First-principles data

B1 ZrN / LDA / bulk modulus B<sub>0</sub> 284 GPa [expt.: bulk modulus 248 GPa]
Mg<sub>2</sub>CuCd (Fm-3m) / PBEsol / bulk modulus B<sub>0</sub> 64 GPa
Cu3Au-type VPt<sub>3</sub> / PBEsol / bulk modulus B<sub>0</sub> 274 GPa
MgCdAlGa<sub>3</sub>S<sub>8</sub> (R3m) / MACE-MPA-0 (machine-learned potential) / bulk modulus B<sub>0</sub> 79 GPa
WMo3N4 (P-6m2) / LDA / bulk modulus B<sub>0</sub> 403 GPa
GaB<sub>3</sub>P<sub>4</sub> (P-43m) / PBE / bulk modulus B<sub>0</sub> 131 GPa
rock-salt ScN (Fm-3m), on the lattice of HfN / PET-OMAD-S (machine-learned potential) / bulk modulus B<sub>0</sub> 188 GPa [expt.: ScN (Fm-3m): bulk modulus 221 GPa (powder, synchrotron XRD in a diamond anvil cell to 53.9 GPa)]
half-Heusler VFeSb, lattice fixed to that of NbFeSb / r2SCAN (remark: doubtful) / bulk modulus B<sub>0</sub> 62 GPa